According to r2SCAN, Pd2PbBi [Cmc21] has a volume of 21.2 Å³/atom.
At the r2SCAN+rVV10 level, TiSiSe3 [P-1] shows a volume of 22.6 Å³/atom.
According to r2SCAN, Cs2KScF6 [Fm-3m] has a volume of 19.3 Å³/atom.
At the r2SCAN level, MnRhH2 [P4/mmm] shows a volume of 8.8 Å³/atom.
At the r2SCAN+rVV10 level, Sr(OH)2 [P-3m1] shows a volume of 12.4 Å³/atom.
At the r2SCAN level, Cs2NaTiF6 [Fm-3m] shows a volume of 16.8 Å³/atom. When Cs2NaTiF6 (P-3m1) is measured, the volume is 17.47 Å³/atom (diffraction).
At the HSE06 level, RbPO3 [Pnma] shows a volume of 18.3 Å³/atom. Experiment gives RbPO3 (P21/c) a volume of 16.50 Å³/atom (diffraction).
At the r2SCAN level, Co2Be3Si [I4/mmm] shows a volume of 9.0 Å³/atom.
According to r2SCAN, RbCrI3 [P-1] has a volume of 42.5 Å³/atom. As measured, RbCrI3 (C2) has a volume of 37.65 Å³/atom (diffraction).
At the r2SCAN level, Ti2Cu5In [P4/mmm] shows a volume of 14.2 Å³/atom.
According to r2SCAN, Ti3Sn [Pm-3m] has a volume of 18.4 Å³/atom.
According to r2SCAN, ordered CrAs0.5P1.5 [Pm] has a volume of 15.8 Å³/atom.
At the PBE level, WS2 [C2/m] shows a volume of 22.1 Å³/atom. Measurements on WS2 (R3m) find a volume of 17.74 Å³/atom (diffraction).
According to r2SCAN, GdCoSi [P4/nmm] has a volume of 17.5 Å³/atom.
According to r2SCAN+rVV10, HfTa3Te2 [P4mm] has a volume of 22.1 Å³/atom.
At the r2SCAN level, CaSnSiO5 [C2/c] shows a volume of 12.2 Å³/atom. As measured, it has a volume of 12.13 Å³/atom (300 K, diffraction).